formula; symmetry; functional; high-frequency dielectric constant ε_∞ (r2SCAN); experimental value
HgCdTeS; I2₁2₁2₁, #24; r2SCAN; 9.20; -
Ga₂GeSe; I-42d, #122; r2SCAN; 12.11; -
Mg₂ZnSe₂S; Cc, #9; r2SCAN; 4.65; -
In₆WO₁₂; R-3, #148; r2SCAN; 4.81; -
Y₃TaO₇; C222₁, #20; r2SCAN; 4.19; -
Na2In2GeS6; Cc; r2SCAN; 4.40; -
Sr₄Cu₂O₇; Cmmm, #65; r2SCAN; 3.97; -
lanthanum lutetium oxide; Pnma, #62; r2SCAN; 4.36; -
Mg₂CdSe₃; Cc, #9; r2SCAN; 4.83; -
tetragonal yttrium pyrogermanate; -; r2SCAN; 3.49; -
K₅AsS₄Br₂; Amm2, #38; r2SCAN; 2.93; -
Al₂SbAs; P-4m2, #115; r2SCAN; 9.36; -
gamma-tantalum oxynitride; -; r2SCAN; 6.72; -
BaH(OH); Pnma, #62; r2SCAN; 3.52; -
Cu₂CdSiSeS₃; Cm, #8; r2SCAN; 7.17; -
LiSiS₂; P2/m, #10; r2SCAN; 5.03; -
hexagonal lanthanum oxysulfide; P-3m1, #164; r2SCAN; 4.87; electronic permittivity = 4.67
MgAl₂SiN₄; Pmn2₁, #31; r2SCAN; 4.14; -
magnesium aluminate spinel; -; r2SCAN; 2.90; electronic permittivity = 2.96 (square of refractive index)
RbInMo2O8; P-3m1; r2SCAN; 2.88; -
AgGaTe2; I-42d; r2SCAN; 9.92; electronic permittivity = 11 (chalcopyrite, along c)
Na₅Nd₄Ge₄O₁₆F; I-4, #82; r2SCAN; 3.20; -
SnGe₂Si; I-42d, #122; r2SCAN; 16.16; -
Sr₂InTaO₆; I4/m, #87; r2SCAN; 4.11; -